{"formula": "indium vanadate-V", "case": "Na_In, 1 in 4", "xc": "TM", "remark": "doubtful: the run may have ended in a false, metastable or unconverged electronic or spin state", "M_tot per cell [μB]": 0.001, "maximum site-projected spin moment [μB]": 0.000}
{"formula": "cubic PtSrBa", "sg": "F-43m", "case": "Au_Pt, 1 in 8", "xc": "MACE-MPA-0 (machine-learned potential)", "energy of substitution [eV]": 0.34}
{"formula": "orthorhombic Zr6N2O", "sg": "Pnnm", "xc": "HISS", "calculated energy gap [eV]": 0.00}
{"formula": "cuprite dicopper oxide", "case": "Na_Cu, 1 in 16", "xc": "DFT (r2SCAN)", "energy of substitution [eV]": -1.30}
{"formula": "2H-aluminum nitride", "case": "Nb_Al, 1 in 24", "xc": "DFT (LDA)", "M_tot per cell [μB]": 1.998}
{"formula": "gillardite (H6Cu3NiO6Cl2)", "case": "neutral Ar_i, 36-atom cell", "xc": "DFT (PBEsol)", "greatest distance moved by any host atom [Å]": 1.185}
{"formula": "SnGe5Si2", "sg": "P3m1", "xc": "DFT (r2SCAN)", "electronic DOS in a window of about ±0.4 eV centered on the Fermi energy [states/eV per atom]": 0.098}
{"formula": "Ag2HgGeS2Te2", "sg": "Fmm2", "xc": "hybrid DFT (HSE06)", "remark": "doubtful", "calculated direct band gap [eV]": 0.476}
{"formula": "orthorhombic Sn3Au3K", "sg": "Pmmn", "xc": "DFT (PBEsol)", "ΔEf [eV/atom]": -0.30}
{"formula": "monoclinic zirconium monogermanide (ZrGe)", "sg": "C2/c", "xc": "mBEEF", "electronic DOS in a window of about ±0.4 eV centered on the Fermi energy [states/eV per atom]": 0.369}
{"formula": "tetragonal GaPd2Mn", "sg": "P4/mmm", "case": "neutral V_Ga, 32-atom cell", "xc": "hybrid DFT (HSE06)", "electronic DOS in a window of about ±0.4 eV centered on the Fermi energy [states/eV per atom]": 0.261, "spin polarization near the Fermi level [%]": -16.24, "M_tot per cell [μB]": 37.74, "maximum site-projected spin moment [μB]": 4.447}
{"formula": "orthorhombic KRbS", "sg": "Pnma", "case": "(110) facet, 10.6 Å film", "xc": "hybrid DFT (HSE06)", "calculated direct band gap [eV]": 2.400}
{"formula": "tetragonal Co4MgGe6", "sg": "I-42m", "case": "(001) facet, 4.3 Å film", "xc": "DFT (PBEsol)", "vacuum work function [eV]": 4.96}
{"formula": "trigonal Sn6CuAu2Ni3", "sg": "P-3m1", "xc": "hybrid DFT (HSE06)", "electronic DOS in a window of about ±0.4 eV centered on the Fermi energy [states/eV per atom]": 0.322}
{"formula": "Heusler GaFe2Ti", "xc": "DFT (r2SCAN)", "remark": "doubtful: the cell may not be fully relaxed", "unit-cell parameter a [Å]": 5.786, "experimental value": "a = 5.854 Å (diffraction)"}
{"formula": "trigonal MgSb4Te7", "sg": "P-3m1", "case": "neutral V_Mg, 48-atom cell, from the pure elements", "xc": "PET-OMat-S+D3(BJ) (machine-learned potential)", "formation energy E_f [eV]": 1.92}
{"formula": "monoclinic Cu2Mg2Ca", "sg": "C2/m", "case": "(001) facet, 10.0 Å film", "xc": "hybrid DFT (HSE06)", "electronic DOS in a window of about ±0.2 eV centered on the Fermi energy [states/eV per atom]": 0.388}
{"formula": "orthorhombic ordered Cs0.5Rb0.5Au", "sg": "Amm2", "case": "(110) facet, 12.1 Å film", "xc": "hybrid DFT (HSE06)", "calculated energy gap [eV]": 0.92}
{"formula": "Mn2Co3Ni3", "sg": "P4mm", "xc": "DFT (r2SCAN)", "unit-cell parameter a [Å]": 3.542, "c-axis lattice parameter [Å]": 7.287}
{"formula": "Ru4Ir", "sg": "R-3m", "xc": "DFT (LDA)", "electronic DOS in a window of about ±0.2 eV centered on the Fermi energy [states/eV per atom]": 1.006}
{"formula": "In3Al2P2As3", "sg": "Imm2", "xc": "PET-OMat-S+D3(BJ) (machine-learned potential)", "wavenumber of the lowest-lying optical phonon at the Brillouin zone centre (negative if imaginary) [cm-1]": 44.10}
{"formula": "MoAl4", "sg": "Cm", "case": "bismuth substituting for aluminum (site 4 of 7), 1 in 24", "xc": "optB88-vdW", "electronic DOS in a window of about ±0.4 eV centered on the Fermi energy [states/eV per atom]": 0.210}
{"formula": "trigonal NiRu3Mo2", "sg": "P3m1", "case": "(11-20) facet, 5.4 Å film", "xc": "DFT (r2SCAN)", "E_surf [J m⁻²]": 2.83}
{"formula": "Y2Se2Te", "sg": "Immm", "xc": "GW (G0W0 from PBEsol)", "calculated direct band gap [eV]": 2.754}